r2SCAN+D3(BJ) gives Sn2ZnO3 [No. 35] a reciprocal of the direction-averaged inverse hole effective mass of 0.390 m_e.

LAK predicts that AlB2-type TaB2 (remark: without LO-TO splitting) has a highest optical phonon frequency at Γ of 797 cm^-1.

LDA predicts that Cs2LiLuCl6 [No. 166] (+1.2% uniaxial strain along [11-20]) has an electron effective mass of 1.16 m_e.

PBE predicts that SiGe3 [No. 156] (+1.5% biaxial strain in the (0001) plane, other dimensions held) has an energy relative to the unstrained structure of 5.447 meV/atom and an average in-plane stress (σxx + σyy)/2 (tensile > 0) of 2.412 GPa.

rigid-ion Morse (force field) gives forsterite (Mg2SiO4) (at 5 GPa) a mean atomic volume of 10.2 Å3/atom. In experiments on Mg2SiO4 (Pnma) at ambient pressure, the volume is 10.34 Å³/atom (296 K, diffraction).

PBEsol predicts that Fe3Ni3O8 [Imm2] (-1.6% uniaxial strain along [001]) (remark: doubtful) has an a of 5.637 Å, a b of 5.789 Å, a cell parameter along the c axis of 8.018 Å, a crystal density of 5.986 g/cc, a mean nearest-neighbor separation of 1.886 Å and a shortest O–neighbor distance in the first coordination shell of 1.852 Å.

PBEsol gives FeSbO4 [No. 65] (+2.4% uniaxial strain along [010]) a magnetization M of 0.00 μ_B/atom.

PBE gives AgCuO [Cmme] a computed Eg of 0.32 eV.

PBE+D3(BJ) predicts that an atomically thin sheet of BiSbSeTe2 has an electron effective mass of 0.10 m_e.

PBEsol gives W3MoO12 [No. 8] (at 7.5 GPa) a mean atomic volume of 13.4 Å3/atom.

PET-OMAD-S (machine-learned potential) gives In2Ga2As3Sb [No. 38] a formation energy from the elements of -0.18 eV atom⁻¹.

PW91 predicts that Cu6AlPb [No. 25] has a density of states within about 0.2 eV of the Fermi energy of 0.296 states/eV per atom.